{"formula": "half-Heusler ScPdBi", "sg": "F-43m", "xc": "r2SCAN", "bulk modulus K [GPa]": 96}
{"formula": "Ti3N", "sg": "P6322", "xc": "PBEsol", "bulk modulus K [GPa]": 169}
{"formula": "La3Cu", "sg": "P4/mmm", "xc": "PBEsol", "bulk modulus K [GPa]": 33}
{"formula": "Ti2Al3Ag3", "sg": "Pm", "xc": "PBEsol", "remark": "doubtful: the cells may differ in a second way, such as a distortion that only some of them made, so their differences needn't come from the stated change", "bulk modulus K [GPa]": 118}
{"formula": "Ba2Pb2P2O", "sg": "I4/mmm", "xc": "MACE-MPA-0 (machine-learned potential)", "bulk modulus K [GPa]": 51}
{"formula": "InGa3Al2Sb6", "sg": "Pmm2", "xc": "PBEsol", "bulk modulus K [GPa]": 51}
{"formula": "Mg2VO3", "sg": "C2/m", "xc": "r2SCAN", "bulk modulus K [GPa]": 175}
{"formula": "ordered AgI0.25Cl0.75", "sg": "Pm-3m", "xc": "PBEsol", "bulk modulus K [GPa]": 54}
{"formula": "Ta5Cu", "sg": "Cmmm", "xc": "PBEsol", "bulk modulus K [GPa]": 201}
{"formula": "Rb2Cu2SeTe", "sg": "P-6m2", "xc": "PBEsol", "bulk modulus K [GPa]": 35}
{"formula": "FrRbNa2OBr2", "sg": "I4mm", "xc": "PBEsol", "bulk modulus K [GPa]": 14}
{"formula": "Hf2WB2", "sg": "P4/mbm", "xc": "PET-MAD-S 1.6 (machine-learned potential)", "bulk modulus K [GPa]": 195}
{"formula": "α-AlF3", "sg": "R-3c", "xc": "PET-OMAD-S (machine-learned potential)", "bulk modulus K [GPa]": 36, "expt.": "bulk modulus 53.06 GPa (powder, 295 K, diamond-anvil X-ray diffraction)"}
{"formula": "Nb2TaV3", "sg": "R-3m", "xc": "PBEsol", "bulk modulus K [GPa]": 197}
{"formula": "RbSiH3", "sg": "P21/m", "xc": "LDA", "bulk modulus K [GPa]": 17}
{"formula": "Sr2CaSbBr2Cl", "sg": "P4/mmm", "xc": "PBEsol+D3", "bulk modulus K [GPa]": 32}